Crystal; Space group; measured; Method; Remark; Formation energy from the elements [eV/atom]
PtAl6Si2; P-62m; -; PBEsol; -; -0.29
Ni4GeSi; P4/mmm; -; PBEsol; -; -0.31
In7As2P5; R3m; -; LDA; doubtful: it includes the strain energy of another functional's geometry; -0.21
Zr2Ta2Au; I4/mmm; -; PET-OMAD-S (machine-learned potential); -; -0.25
Hf3TiCN2; I4mm; -; r2SCAN+rVV10; -; -1.45
LaGaGe; P6/mmm; -; vdW-DF-C09; doubtful: it includes the strain energy of another functional's geometry; -0.74
CuIn3N2S2; P-4m2; -; r2SCAN+SOC; -; -0.34
Zr3S5Te; P3m1; -; r2SCAN+D3(BJ); -; -1.74
Ti2Si; I4/mcm; -; r2SCAN+SOC; -; -0.72
Ta2ZrN3; P63/mmc; -; HSE06; -; -1.10
Ba4CoCuO6; C2/m; -; r2SCAN; -; -2.26
V2TaSn; Cmcm; -; HSE06; -; -0.15
L12 YPd3; -; formation enthalpy -316 kJ/mol (direct synthesis calorimetry); PET-OMAD-S (machine-learned potential); -; -0.87
KSr2O6I; R-3; -; r2SCAN+D4; -; -1.99
CaTi2Ir3; P4/mmm; -; HSE06; -; -0.87
Ba2NiZnAs2; P-6m2; -; PBEsol; -; -0.75
PbPo; F-43m; -; HSE06; -; -0.14
MgZn3S2Se2; Amm2; -; LDA; -; -0.91
InGa4AsSb4; R3m; -; HSE06; -; -0.24
TaTi3Si2Ge2; Pmmm; -; MS1; doubtful: it includes the strain energy of another functional's geometry; -0.39
CsRbSr2Bi2; P4mm; -; r2SCAN; -; -0.89
vacancy-ordered double perovskite Cs2TeI6; -; -; HSE06; -; -0.98
Au3SF2; Immm; -; vdW-DF3-opt1; -; -0.40
MgCu2GeTe4; I-42m; -; PET-OMat-S (machine-learned potential); -; -0.28
CsHBrI; Pm; -; MS0; doubtful: it relaxed to a cell whose proportions differ from the given one's by over 8%; -1.05
KLaIn2I6; R3; -; PBEsol; -; -1.22
Ti3InB; Pm-3m; -; PET-OMat-S (machine-learned potential); -; -0.40
Na4LiInO4; C2; -; PBEsol; -; -1.38
Pd5AuIn2; I4/mmm; -; PET-OMAD-S (machine-learned potential); -; -0.46
A15 Nb3Ir; -; -; PBEsol; -; -0.43
W3SiGe5; C2; -; SG4; -; -0.08
Sr2ZrPbO6; P2_1/c; -; mBEEF; doubtful: it includes the strain energy of another functional's geometry; -2.77